First-principles data

r2SCAN meta-GGA gives the (100) surface of Ti2Ta2Zn (Fmmm) (6.9 Å film) a mean distance to the closest neighbouring atom of 2.707 Å, a vertical distance between the film's topmost and bottommost nuclei of 5.431 Å and a min. internuclear distance of 2.695 Å.
N12-SX gives the BeAg2SnSe4 (100) surface (I-4, tetragonal) (5.9 Å thick film) a CBM depth below vacuum of 5.03 eV.
HSE06 hybrid DFT gives the (010) surface of Mg2Cd3Se2Te3 (Cm) (4.5 Å film) an E_surf of 0.26 J/m².
r2SCAN meta-GGA predicts that nickel on the cobalt site (site 4 of 5) in Co5Pt7 (Cm, monoclinic) (1-in-15 replacement) has a density of states within about 0.4 eV of the Fermi energy of 0.822 states/eV per atom, a spin polarization near the Fermi level of -47.78 %, a net magnetic moment of the simulation cell (spin only) of 36.66 Bohr magnetons and a largest single-site spin moment (m_max) of 2.220 Bohr magnetons.
HSE06 hybrid DFT predicts that Ag6SnSO8 (I4_1/amd, tetragonal) has a theoretical energy gap of 0.53 eV.
r2SCAN meta-GGA gives a neutral molybdenum-on-sulfur antisite (next to 2 Mo and 1 W) in a sheet of ZrWMoS6 (27-atom simulation cell) (remark: doubtful) a workfunction of 5.80 eV.
vdW-DF-C09 predicts that the (11-20) surface of SrAl2H2 (P-3m1) (13.5 Å film) has a theoretical energy gap of 0.00 eV.
r²SCAN+rVV10 gives a two-dimensional crystal of PdTeO3 (P2_1/m, monoclinic) (1 layer thick) an electron effective mass m* of 1.33 mₑ.
mBEEF gives tantalum on the tellurium site in tellurium(VI) oxide (R-3c, rhombohedral) (25% Ta doping) a theoretical largest Eg near the Fermi energy of 1.886 eV and a theoretical occupied-unoccupied gap of 0.000 eV. In the lab, undoped TeO3 (VF3-type rhombohedral (phase I, beta-TeO3), R-3c) shows a band gap of 3.25 eV (powder).
DFT (PBEsol) predicts that Mg6ZnIn2 (P-62m, hexagonal) has an average volume per atom of 21.3 A^3/atom.
r2SCAN meta-GGA predicts that Li3HTeO4 (P21/m) has a theoretical largest Eg near the Fermi energy of 4.123 eV and a theoretical occupied-unoccupied gap of 4.123 eV.
rVV10 gives iron on the selenium site (site 1 of 2) in ε-indium(II) selenide (P-6m2, hexagonal) (6.25% Fe doping) a net magnetic moment of the simulation cell (spin only) of 2 Bohr magnetons and a largest single-site spin moment (m_max) of 2.553 Bohr magnetons.